Experimentally, unstrained USn3 (Pm-3m) has a band gap of 0 eV (a metal, no gap). the U-Sn compound USn3 (P4/mmm, No. 123) ((110) plane strained biaxially by +4.5%) was studied in HSE06, where its calculated bandgap equals 0.00 eV.

Within r²SCAN, the Pd-Au-Tl compound Pd2AuTl (Fm-3m, No. 225) is found to have a density of states within about 0.4 eV of the Fermi energy of 0.393 states/eV per atom.

the cesium calcium zinc sulfide Cs2CaZn2S4 (C2/m, No. 12) (at the lattice parameters of Cs2CaCd2S4) was studied in LDA, where its calculated Eg^dir equals 2.443 eV.

Within N12-SX, the cesium sodium bromide CsNaBr2 (P4/nmm, No. 129) is found to have a calculated bandgap of 5.01 eV.

the aluminum hafnium oxide Al2Hf2O7 (C2/m, No. 12) was studied in r2SCAN50, where its calculated Eg^dir equals 8.597 eV.

Experiment gives Al7As4Sb3 (alloy, F-43m) a band gap of 1.64 eV (film, photocurrent spectrum). Al7As4Sb3 (R3) (+0.8% uniaxial strain along [0001]) was studied in DD-RSH-CAM, where its calculated bandgap equals 1.88 eV.

Within LAK, the Hf-Mn-Zn compound Hf2Mn2Zn (Immm, No. 71) is found to have a density of states within about 0.2 eV of the Fermi energy of 1.016 states/eV per atom.

CrNi3S4 (P-43m) was studied in LDA, where its V/N equals 16.2 Å³ per atom.

PdNiLi2Cs2Se4 (Pmm2, No. 25) was studied in r²SCAN, where its ρ equals 4.233 g/cc, its mean nearest-neighbour (NN) spacing equals 2.675 Å, its a-axis length equals 3.692 Å, its b lattice parameter equals 8.175 Å, its c-axis length equals 9.887 Å and its first-shell ⟨d⟩ at the Li site equals 3.288 Å.

Within PBEsol, the Mn-Fe-Pd compound Mn2Fe2Pd3 (Imm2, No. 44) (sheared by +2.25% between the [100] and [010] axes) (remark: doubtful) is found to have a mean nearest-neighbour (NN) spacing of 2.489 Å, a shortest center-to-vertex distance in the Mn coordination polyhedron of 2.373 Å and a first-shell Mn bond distance (max.) of 2.977 Å.

As measured, GeBr4 (P21/c) at ambient pressure has a volume of 34.68 Å³/atom (93 K, diffraction). germanium tetrabromide (I-42m, No. 121) (1.5 GPa) was studied in rVV10, where its V/N equals 29.9 Å³ per atom.

As measured, unstrained GdCuSi (AlB2 type, P6/mmm) has a saturation moment per atom of 2.3 μB. Within LDA+U+SOC, the gadolinium copper silicide GdCuSi (P63/mmc, No. 194) ((10-10) plane strained biaxially by -3%) is found to have a magnetization M of 2.35 Bohr magnetons per atom.

Within HSE06, Mg3HfAu4 (P4/mmm) (remark: without LO-TO splitting) is found to have a highest phonon wavenumber at q = 0 (without LO–TO splitting) of 261 cm-1.

Within r²SCAN, Ge2SSe (P4/mmm, No. 123) is found to have a ρ of 5.087 g/cc, a mean nearest-neighbour (NN) spacing of 2.755 Å, an a-axis length of 3.896 Å, a c-axis length of 5.511 Å and an average of the 6 shortest interatomic distances from the Ge site of 2.755 Å.

Experimentally, NbAu2 (P6/mmm) has a volume of 16.69 Å³/atom (diffraction). the Nb-Au compound NbAu2 (P6/mmm, No. 191) was studied in MACE-MPA-0 (machine-learned potential), where its V/N equals 17.5 Å³ per atom.

Within PET-OMat-S (machine-learned potential), the Ti-Fe-Ni compound TiFeNi2 (I4/mmm, No. 139) (at the lattice parameters of TiFePt2) is found to have a K0 of 69 GPa.